{"formula": "Tm2MnB2", "sg": "Pnma, #62", "xc": "PBE", "formation energy [eV per atom]": -0.11}
{"formula": "TiZn2", "sg": "Fd-3m, #227", "xc": "r2SCAN", "formation energy [eV per atom]": -0.29}
{"formula": "2H ε-GaSe", "xc": "rVV10", "remark": "doubtful: it includes the strain energy of another functional's geometry", "formation energy [eV per atom]": -0.55, "observed": "formation enthalpy = -159 kJ/mol (298 K)"}
{"formula": "PbGe9", "sg": "C2", "xc": "r2SCAN", "remark": "doubtful: it includes the strain energy of another functional's geometry", "formation energy [eV per atom]": 0.36}
{"formula": "BaSrZr2O6", "sg": "Cmmm, #65", "xc": "PBE", "formation energy [eV per atom]": -3.29}
{"formula": "CaSc2TiO6", "sg": "Imm2, #44", "xc": "PBEsol", "formation energy [eV per atom]": -3.32}
{"formula": "Fe3Cu5", "sg": "Pmm2, #25", "xc": "PBE", "formation energy [eV per atom]": 0.12}
{"formula": "HfTa2NbN4", "sg": "P-6m2, #187", "case": "P-6m2 chemical order, 20% hetero-pairs", "xc": "PBEsol", "formation energy [eV per atom]": -1.45}
{"formula": "Li2TaNbS6", "sg": "R3, #146", "xc": "PBE", "formation energy [eV per atom]": -0.96}
{"formula": "ordered Sn0.5Si0.5O2", "sg": "Fmmm, #69", "xc": "PBEsol", "formation energy [eV per atom]": -1.96}
{"formula": "BaSrNb2O6", "sg": "P4/mmm, #123", "xc": "SevenNet-l3i5 (machine-learned potential)", "formation energy [eV per atom]": -2.76}
{"formula": "ZrPtSiP", "sg": "P4/nmm, #129", "xc": "optB88-vdW", "remark": "doubtful: it includes the strain energy of another functional's geometry", "formation energy [eV per atom]": -0.64}
{"formula": "YAgSTe", "sg": "Pmm2", "xc": "PET-OMat-S+D3(BJ) (machine-learned potential)", "formation energy [eV per atom]": -1.12}
{"formula": "MnTiAsSb", "sg": "P3m1, #156", "xc": "PBE", "formation energy [eV per atom]": -0.39}
{"formula": "CoPtIr2Si4", "sg": "Pm", "xc": "PET-OMat-S (machine-learned potential)", "formation energy [eV per atom]": -0.65}
{"formula": "Cs2FBr", "sg": "Fm-3m, #225", "xc": "PBE", "remark": "doubtful: it includes the strain energy of another functional's geometry", "formation energy [eV per atom]": -2.08}